Task: estimate the HSEsol result for trigonal Sn3PtS3Se5 in P3m1.
Answer: theoretical smallest direct gap 1.533 eV

Q: What does PET-OMat-S (machine-learned potential) give for trigonal RhCu3Al6 in P3m1 (remark: without LO-TO splitting)?
A: The highest phonon wavenumber at q = 0 (without LO–TO splitting) is 355 cm⁻¹.

Q: What does DFT-HSE06 give for trigonal WMo5N3 in P3m1 ((0001)-plane biaxial strain: +3%)?
A: The theoretical energy gap is 0.00 eV.

Q: What does DFT-PBEsol give for rhombohedral Cd2HfTiO6 in R3 (uniaxial [0001] strain of +1.5%)?
A: The mean atomic volume is 12.5 Å^3/atom.

Q: What does DFT-HSE06 give for tetragonal ZrTaTi2V2Ru2 in P-4m2?
A: The density of states N(E) averaged over approximately EF ± 0.4 eV is 0.392 states/eV per atom and the largest on-site spin moment is 2.426 Bohr magnetons.

Task: estimate the DFT-HSE06 result for α-Mg2V2O7 (uniaxial [010] strain of -3%).
Answer: lattice constant a 6.662 Å, cell parameter along the b axis 8.139 Å, unit cell dimension c 9.575 Å, calculated density 3.420 g/cc, avg. NN distance rNN 1.740 Å and shortest Mg–neighbor distance in the first coordination shell 1.987 Å
In experiments on Mg2V2O7 (P21/c), a = 6.599, b = 8.406, c = 9.472 Å (diffraction, on the paper's own axes). In experiments on unstrained Mg2V2O7 (triclinic, P-1), the density is 3.1 g/cm³ (observed density).

Q: What does PET-OMat-S (machine-learned potential) give for hexagonal Sn in P63/mmc?
A: The mean atomic volume is 36.8 Å^3/atom.
As measured, Sn (I41/amd) has a volume of 27.06 Å³/atom (298 K, diffraction).

Task: estimate the DFT (LDA) result for monoclinic AgCd2GaTe4 in Pm.
Answer: mean atomic volume 31.1 Å^3/atom

Task: estimate the DFT-HSE06 result for rhombohedral NaGaTe2 in R-3m.
Answer: theoretical energy gap 0.00 eV

Q: What does DFT (LDA) give for tetragonal Cs3TaO4 in I-42m?
A: The harmonic mean of the directional hole effective masses is 2.576 m₀.

Task: estimate the DFT-HSE06 result for NiAs-type NbS in P63/mmc (-2.25% uniaxial strain along [11-20]).
Answer: theoretical energy gap 0.00 eV

Task: estimate the OFR2 result for trigonal Cr2PdTe6 in P-31m (under uniaxial strain of +1% in the [11-20] direction, other dimensions fixed).
Answer: total magnetic moment per atom 0.58 μB per atom

Q: What does DFT (LDA) give for tetragonal Co4Ga in I4/m ((001)-plane biaxial strain: -2.4%)?
A: The elastic strain energy is 11.19 meV/atom and the half-trace of the in-plane stress tensor (compression negative) is -7.655 GPa.

Q: What does rev-vdW-DF2 give for monoclinic Hf3Ge3S2Se10 in Cm?
A: The ΔEf is -0.73 eV/atom.

Q: What does DFT-HSE06 give for hexagonal Ni2Mo3O8 in P63mc (+2% equibiaxial strain in (0001), other strain components zero) (remark: doubtful: a label or description may not fit the structure that was computed)?
A: The largest on-site spin moment is 1.734 Bohr magnetons.
Experiment gives unstrained Ni2Mo3O8 (hexagonal, polar honeycomb M2Mo3O8 type, P63mc) an ordered moment of 1.47 μB (single crystal, for Ni, 2 K, single-crystal neutron diffraction).

Task: estimate the DFT-PBEsol result for monoclinic Ba3SrPd4Te4 in C2 ((010)-plane biaxial strain: -0.75%) (remark: doubtful: the gap is so narrow that the bands may be inverted).
Answer: effective mass of electrons 0.17 m₀